DFT results

Task: estimate the DFT-PBEsol result for AlN<sub>5</sub>Sc<sub>2</sub>Y<sub>2</sub> (R3m) (remark: doubtful: the gap is so narrow that the bands may be crossed or inverted).
Answer: theoretical electronic band gap 0.05 eV

Task: estimate the MACE-MPA-0 (machine-learned potential) result for GeSe<sub>3</sub>Sn<sub>2</sub> (P3m1) ((11-20) biaxial strain, ε = +1.6%) (remark: without LO-TO splitting).
Answer: highest phonon wavenumber at q = 0 (without LO–TO splitting) 169 cm⁻¹

Task: estimate the PET-OMAD-S+D3(BJ) (machine-learned potential) result for CaNaS<sub>2</sub>Tl (C2/m).
Answer: volume 23.8 Å³ per atom

Task: estimate the revTPSS result for Ag<sub>3</sub>La<sub>4</sub>Zn (P4/mmm).
Answer: DOS within ~0.2 eV of E<sub>F</sub> 1.085 states/eV per atom

Q: What does r²SCAN+D4 give for Mg<sub>2</sub>SSe (P4/mmm) (1/1 superlattice)?
A: The theoretical electronic band gap is 2.84 eV.

Task: estimate the DFT-PBEsol result for AlAsC<sub>2</sub>Ta<sub>4</sub> (P-6m2).
Answer: wavenumber of the lowest-lying optical phonon at the Brillouin zone centre (negative if imaginary) 74.34 cm⁻¹, phonon resistivity ρ<sub>ph</sub> perpendicular to c at room temperature 13.83 micro-ohm cm, c-axis electron-phonon resistivity at room temperature 63.03 micro-ohm cm, λ<sub>e</sub>-ph 0.365 and electron mean free path at room temperature 8.245 nm

Task: estimate the DFT-HSE06 result for TiAl (Pm-3m) (on the lattice of FeAl).
Answer: theoretical electronic band gap 0.00 eV
In the lab, unstrained TiAl (P4/mmm) shows a band gap of 0 eV (metallic, no gap).

Task: estimate the DFT-PBEsol result for CuGeS<sub>4</sub>Y (I-4).
Answer: volume 20.3 Å³ per atom

Q: What does DFT-PBEsol give for CaPr<sub>2</sub>S<sub>3</sub> (P-3m1)?
A: The ρ<sub>calc</sub> is 5.138 g/cc, the mean nearest-neighbour distance is 2.809 Å, the cell parameter a is 3.961 Å, the cell length c is 9.947 Å and the Pr-site bond length averaged over the 6 nearest neighbours is 2.834 Å.

Task: estimate the DFT-HSE06 result for MoPt (P4/mmm).
Answer: volume 14.9 Å³ per atom

Task: estimate the rVV10 result for HfS<sub>2</sub>Se<sub>2</sub>W (C2/m).
Answer: K<sub>0</sub> 42 GPa

Q: What does PET-OMat-S (machine-learned potential) give for Co<sub>2</sub>Si<sub>2</sub>Zr (Fmmm)?
A: The volume is 13.6 Å³ per atom.

Q: What does DFT-PBEsol give for InGaBi2 (P3m1) (remark: doubtful: the k-mesh, or the interpolation on it, may be too coarse; metallic, and in good metals electrons carry most of the heat; the lattice part leaves out scattering by electrons, so may be too high)?
A: The lattice thermal conductivity (κ<sub>xx</sub> + κ<sub>yy</sub> + κ<sub>zz</sub>)/3 at room temperature is 2.116 W/(m·K), the κ<sub>L</sub> perpendicular to c at room temperature is 2.292 W/(m·K), the lattice thermal conductivity parallel to c (300 K) is 1.765 W/(m·K) and the κ<sub>l</sub>,avg (300 K, no isotope scattering) is 2.121 W/(m·K).

Task: estimate the DFT-r2SCAN result for Cd<sub>5</sub>OTe<sub>4</sub> (I-4m2).
Answer: ρ<sub>calc</sub> 6.020 g/cc, mean nearest-neighbour distance 2.668 Å, cell parameter a 4.485 Å, cell length c 29.85 Å and Te-site bond length averaged over the 4 nearest neighbours 2.823 Å

Q: What does DFT (LDA) give for GaInN<sub>2</sub> (R-3m) ((10-10) biaxial strain, ε = +0.8%)?
A: The theoretical lowest direct bandgap is 0.359 eV.
When In0.5Ga0.5N (alloy, wurtzite, P63mc) is measured, the band gap is 1.75 eV (film, 295 K, optical absorption).

Task: estimate the DFT-HSE06 result for Mg<sub>2</sub>S<sub>5</sub>Zn<sub>3</sub> (I4/mmm).
Answer: theoretical electronic band gap 1.24 eV

Task: estimate the DFT-HSE06 result for GaIn<sub>3</sub>N<sub>5</sub>Sc (R3m) ((0001) in-plane biaxial strain of -2.25%, no out-of-plane cell relaxation).
Answer: wavenumber of the lowest-lying optical phonon at the Brillouin zone centre (negative if imaginary) 49.71 cm⁻¹

Task: estimate the DFT-r2SCAN result for MgLu2IrO6 (R-3).
Answer: magnetic moment 0.10 μB per atom

Task: estimate the DFT-r2SCAN result for NiPtRuW (I-4m2).
Answer: volume 13.7 Å³ per atom

Task: estimate the B3LYP result for stannite Cu2ZnSiTe4 (I-42m) (-0.75% uniaxial strain along [110]).
Answer: theoretical lowest direct bandgap 1.255 eV, energy difference ΔE with respect to the unstrained lattice 0.344 meV atom⁻¹ and uniaxial tensile stress (negative in compression) -0.528 GPa
Measurements on unstrained Cu2ZnSiTe4 (stannite, I-42m) find a band gap of 1.47 eV (300 K, direct).

Q: What does M06-2X give for Al<sub>5</sub>As<sub>6</sub>Ga (P3m1)?
A: The theoretical electronic band gap is 4.12 eV.

Q: What does DFT-PBEsol give for half-Heusler GePtTi (F-43m) ((110) in-plane biaxial strain of +3%, no out-of-plane cell relaxation) (remark: without LO-TO splitting)?
A: The highest phonon wavenumber at q = 0 (without LO–TO splitting) is 224 cm⁻¹.

Q: What does DFT-PBEsol give for AgAuInMg (F-43m)?
A: The volume is 18.2 Å³ per atom.

Task: estimate the DFT (LDA) result for BiScSeTe<sub>2</sub> (R-3m).
Answer: harmonic mean of the directional hole effective masses 0.299 m_e

Task: estimate the DFT-r2SCAN result for FeNi<sub>2</sub>Te<sub>4</sub> (C2/m).
Answer: minimum first-shell distance around Te 2.540 Å and maximum distance from Te to its first-shell neighbors 2.713 Å

Q: What does DFT-PBEsol give for B2 AlPt (Pm-3m)?
A: The volume is 14.3 Å³ per atom.

Q: What does MACE-MPA-0 (machine-learned potential) give for Ag<sub>2</sub>AsBa<sub>2</sub>Sn (P-6m2) (remark: without LO-TO splitting)?
A: The highest phonon wavenumber at q = 0 (without LO–TO splitting) is 142 cm⁻¹.

Task: estimate the SevenNet-0+D3(BJ) (machine-learned potential) result for HgMg<sub>2</sub>PbTe<sub>4</sub> (P3m1).
Answer: volume 36.4 Å³ per atom

Q: What does DFT-PBEsol give for K2CsOI (P4/mmm)?
A: The volume is 33.0 Å³ per atom.

Task: estimate the DFT-PBEsol result for CaZn2PBr3 (Pm).
Answer: static dielectric constant ε<sub>0</sub> 10.5

Q: What does DFT-PBEsol give for GeSi<sub>5</sub> (Imm2) (uniaxial strain ε = +3% along [001])?
A: The cell parameter a is 3.837 Å, the unit cell dimension b is 11.50 Å, the cell length c is 5.627 Å, the ρ<sub>calc</sub> is 2.849 g/cc, the mean nearest-neighbour distance is 2.368 Å and the minimum first-shell distance around Ge is 2.401 Å.

Task: estimate the PET-OMat-S (machine-learned potential) result for MnRuTa<sub>2</sub> (Fm-3m).
Answer: K<sub>0</sub> 240 GPa